Calculated properties

Formula, Symmetry, Case, Functional, Result, experiment
PbSrBa2Se4, #10, +2.25% (001) biaxial strain, DFT-PBEsol, calculated smallest direct gap 2.148 eV, -
wurtzite cadmium selenide, #186, -0.5% (11-20) biaxial strain, vdW-DF2, volume 32 Å³/atom, unstrained CdSe (P63mc): volume = 28.05 Å³/atom (diffraction)